Simulation summary

## Ti5Si3 (P63/mcm)
r2SCAN0 results
heat of formation: -0.82 eV per atom
measured: formation enthalpy = -592 kJ/mol (high-temperature direct synthesis calorimetry)

## A15 trivanadium silicide (#223)
r2SCAN0 results
heat of formation: -0.55 eV per atom
measured: formation enthalpy = -185.6 kJ/mol (powder, calorimetry)